{"compound": "BaHfTi2O7", "space_group": "Imma", "system": "at 4 GPa", "method": "DFT-r2SCAN", "atomic volume [Å3/atom]": 12.1}
{"compound": "W2SeTe3", "space_group": "Pm", "system": "+3% uniaxial strain along [010]", "method": "r2SCAN+D3(BJ)", "atomic volume [Å3/atom]": 25.1}
{"compound": "InGa2As3", "space_group": "P3m1", "method": "rSCAN", "atomic volume [Å3/atom]": 24.7}
{"compound": "orthorhombic sodium peroxide", "space_group": "Immm", "system": "-3.6% biaxial strain in the (010) plane", "method": "DFT-PBE", "atomic volume [Å3/atom]": 13.0, "experimental value": "unstrained NaO (P-62m): volume = 12.40 Å³/atom (diffraction)"}
{"compound": "hexagonal Ca₅ZnO₆", "space_group": "P6̄m2", "system": "+1.5% biaxial strain in the (0001) plane", "method": "DFT-PBE", "atomic volume [Å3/atom]": 16.3}
{"compound": "Cd2SeTe", "space_group": "P3m1", "method": "DFT-PBEsol", "atomic volume [Å3/atom]": 31.2}
{"compound": "rhombohedral Cs₂NaCoF₆", "space_group": "R3̄m", "system": "+0.5% biaxial strain in the (0001) plane", "method": "r2SCAN+rVV10", "atomic volume [Å3/atom]": 16.6}
{"compound": "rhombohedral IGZO", "space_group": "R3m", "method": "DFT-PBE", "atomic volume [Å3/atom]": 12.3}
{"compound": "Zn2SeTe", "space_group": "R3m", "method": "Stillinger-Weber (force field)", "atomic volume [Å3/atom]": 25.6}
{"compound": "monoclinic RuCo₂Cu", "space_group": "C2/m", "system": "+1.2% uniaxial strain along [010]", "method": "DFT-PBEsol", "remark": "not the ground state", "atomic volume [Å3/atom]": 11.4}
{"compound": "orthorhombic LuGaSn", "space_group": "Imma", "method": "DFT-PBE", "atomic volume [Å3/atom]": 23.3}
{"compound": "orthorhombic CrCoBr₄", "space_group": "Cmmm", "system": "at 2 GPa", "method": "PET-OMat-S (machine-learned potential)", "atomic volume [Å3/atom]": 22.9}
{"compound": "trigonal Ni₃PtSeTe₃", "space_group": "P3m1", "method": "DFT-PBEsol", "atomic volume [Å3/atom]": 17.9}
{"compound": "orthorhombic TiGeSi", "space_group": "Fdd2", "system": "+1.6% biaxial strain in the (001) plane", "method": "DFT-PBEsol", "atomic volume [Å3/atom]": 15.1}
{"compound": "tetragonal Ba₃CrTaO₇", "space_group": "I4mm", "method": "PBE+U", "atomic volume [Å3/atom]": 15.1}
{"compound": "orthorhombic HfNbTi₂Si₄", "space_group": "Pmmm", "system": "at 7.5 GPa", "method": "DFT-PBEsol", "atomic volume [Å3/atom]": 14.5}